Bi₆O₂₀P₄Sr [P1̄] / r²SCAN / mean atomic volume 13.7 Å3/atom [measured: volume = 13.59 Å³/atom (293 K, diffraction)]
HfₓZr₁₋ₓO₂ (x = 0.625) [Pbca], random alloy / r²SCAN / mean atomic volume 11.1 Å3/atom
trirutile CrO₆Ta₂ [P4₂/mnm] / r²SCAN / mean atomic volume 11.2 Å3/atom [measured: volume = 11.64 Å³/atom (diffraction)]
VAl₂.₂₅Pt₀.₇₅ [I4/mmm], random alloy / r²SCAN / mean atomic volume 14.7 Å3/atom
As₄Ca₃In₂ [Pnnm] / r2SCAN+rVV10 / mean atomic volume 25.5 Å3/atom
As₂CO₅ [P1] / r2SCAN+rVV10 / mean atomic volume 13.9 Å3/atom
MnₓFe₁₋ₓSn₂ (x = 0.75) [I4/mcm], random alloy / r²SCAN / mean atomic volume 20.6 Å3/atom
(CoₓRh₁₋ₓ)₂Si (x = 0.75) [Pnma], random alloy / r²SCAN / mean atomic volume 11.3 Å3/atom
LaInₓSc₁₋ₓO₃ (x = 0.25) [Pnma], random alloy / r²SCAN / mean atomic volume 13.5 Å3/atom
cubic quadruple perovskite CaMn₇O₁₂ / r2SCAN+U / mean atomic volume 10.1 Å3/atom [measured: CaMn7O12 (R-3): volume = 9.98 Å³/atom (diffraction)]
SiₓW₁₋ₓC (x = 0.967) [F4̄3m], random alloy / r²SCAN / mean atomic volume 10.5 Å3/atom
CoRuMnSn [Fm-3m], random alloy / r²SCAN / mean atomic volume 14.2 Å3/atom